{"formula": "InGa₂Al₃Sb₆", "sg": "No. 156", "xc": "GGA-PBEsol", "remark": "doubtful: the gap is so narrow that the bands may be crossed or inverted", "calculated direct gap Eg,dir [eV]": 0.045}
{"formula": "InAlPSb", "sg": "No. 25", "case": "at the lattice parameters of InAlAsSb", "xc": "HSE", "calculated direct gap Eg,dir [eV]": 0.758}
{"formula": "Si₂C₃", "sg": "No. 12", "xc": "WC", "calculated direct gap Eg,dir [eV]": 1.419}
{"formula": "PbHgS₂", "sg": "No. 31", "case": "at 1 GPa", "xc": "r²SCAN", "calculated direct gap Eg,dir [eV]": 0.361}
{"formula": "AgIrS₂", "sg": "No. 166", "xc": "optB88-vdW", "calculated direct gap Eg,dir [eV]": 0.975}
{"formula": "Li₄HF₃", "sg": "No. 221", "case": "applied [110]–[001] shear of +2.25%", "xc": "HSE", "calculated direct gap Eg,dir [eV]": 8.596, "ΔE vs. the undeformed cell [meV/atom]": 0.788, "shearing stress (τ) [GPa]": 1.390}
{"formula": "LT-TiPtGe", "case": "-1.6% biaxial strain parallel to (001)", "xc": "RS-DDH", "calculated direct gap Eg,dir [eV]": 2.157}
{"formula": "Mg2AgGaTe4", "sg": "I-42m", "case": "+3% uniaxial strain along [001]", "xc": "r²SCAN", "calculated direct gap Eg,dir [eV]": 1.734}
{"formula": "Mg2SeTe", "sg": "P-4m2", "xc": "SCAN", "calculated direct gap Eg,dir [eV]": 2.498}
{"formula": "AlSbO₄", "sg": "No. 63", "xc": "HSE", "calculated direct gap Eg,dir [eV]": 3.220}
{"formula": "Ga₂AlAsSb₂", "sg": "No. 44", "xc": "AM05", "calculated direct gap Eg,dir [eV]": 0.462}
{"formula": "CaIn₂TiO₆", "sg": "No. 146", "xc": "HSE", "calculated direct gap Eg,dir [eV]": 4.364}
{"formula": "Sr₂SnI₆", "sg": "No. 12", "case": "+1.5% biaxial strain parallel to (001)", "xc": "r2SCAN+D3(BJ)", "calculated direct gap Eg,dir [eV]": 2.771}
{"formula": "zinc blende MgTe", "case": "under uniaxial strain of -1% in the [110] direction", "experiment": "unstrained MgTe (F-43m): band gap = 3.67 eV (2 K)", "xc": "TASK", "calculated direct gap Eg,dir [eV]": 4.756}
{"formula": "InBP₂", "sg": "No. 160", "case": "under uniaxial strain of -1.2% in the [1-100] direction", "xc": "HSE", "calculated direct gap Eg,dir [eV]": 0.863}
{"formula": "ZrTe₂", "sg": "No. 11", "xc": "HSEsol", "calculated direct gap Eg,dir [eV]": 0.782}